First-principles data

- CdCu2S2Se2Si in Fmm2: HSE06 E_form -0.6 eV/atom
- In7PBi4Sb2 in R3m: SevenNet-l3i5 (machine-learned potential) E_form 0.0 eV/atom
- Al3AsInP3 in Pmm2: r²SCAN E_form -0.6 eV/atom
- C12H18Cd2Cl4N6Se2 in P-1: HSE06+D3(BJ) E_form -0.2 eV/atom
- Mo2Pd2Se10V in P-3m1: PET-OMat-S (machine-learned potential) (remark: doubtful: it includes the strain energy of another functional's geometry) E_form -0.3 eV/atom
- CaIrSn2 in Cmcm: PET-OMat-S (machine-learned potential) E_form -0.6 eV/atom
- CoFeGaZr in F-43m: LDA E_form -0.5 eV/atom
- CCsFO3Pb in P-6m2: SevenNet-0+D3(BJ) (machine-learned potential) E_form -1.9 eV/atom
- NiZn13 in C2/m: MACE-MPA-0 (machine-learned potential) E_form -0.1 eV/atom
- LaAlWO6 in P312: RPA@r2SCAN E_form -3.0 eV/atom
- Ni3V2Zn in P4/mmm: LDA (remark: doubtful: it includes the strain energy of another functional's geometry) E_form -0.2 eV/atom
- LuNi4Ga2Al in R-3m: r²SCAN E_form -0.5 eV/atom
- Co2GeTi in P42/mmc: PET-OMat-S (machine-learned potential) E_form -0.3 eV/atom; vs observed: Co2GeTi (Fm-3m): formation enthalpy -0.6146 eV/atom (powder, 298 K, high-temperature direct synthesis calorimetry)
- GdNbSe4 in C2/c: MS-B86bl (remark: doubtful: it includes the strain energy of another functional's geometry) E_form -1.0 eV/atom
- H2MgF4 in C2/m: r2SCAN-L (remark: doubtful: it includes the strain energy of another functional's geometry) E_form -2.4 eV/atom
- CuNaSe in P63/mmc: r²SCAN E_form -0.7 eV/atom
- Hf3S2SeTe3 in R3: HSE06+D3(BJ) (remark: doubtful: it includes the strain energy of another functional's geometry) E_form -1.3 eV/atom
- Ta3NbSn2S12 in P1: MACE-MPA-0 (machine-learned potential) E_form -0.7 eV/atom
- Bi2FeTa6 in P-62m: r²SCAN E_form 0.3 eV/atom
- CdS2Sn in Pmmm: PET-OMat-S (machine-learned potential) E_form -0.5 eV/atom
- GaSbSe2Te in Cm: PET-OMAD-S (machine-learned potential) (remark: doubtful: it includes the strain energy of another functional's geometry) E_form -0.2 eV/atom
- NbV5 in Cmmm: MACE-MPA-0 (machine-learned potential) E_form 0.0 eV/atom
- PuTl3 in Pm-3m: r²SCAN E_form -0.2 eV/atom
- InSbSTe2 in Imm2: MACE-MPA-0 (machine-learned potential) E_form -0.1 eV/atom
- Cd2HgS3 in Imm2: PBEsol E_form -0.5 eV/atom
- As2NbTa in Pc: PBEsol E_form -0.7 eV/atom
- W2Si3Ge in Amm2: PET-OMAD-S (machine-learned potential) E_form -0.3 eV/atom
- GeP4SiSn2 in I-4: r²SCAN E_form 0.1 eV/atom
- Co4Ga3Sn in P4/mmm: PBEsol E_form -0.2 eV/atom
- NbNiGe in P4/nmm: RPA@r2SCAN E_form -0.5 eV/atom
- BaCa2Cd in Cmcm: PBEsol E_form -0.2 eV/atom
- GeSSnTe in P21/m: WC E_form -0.3 eV/atom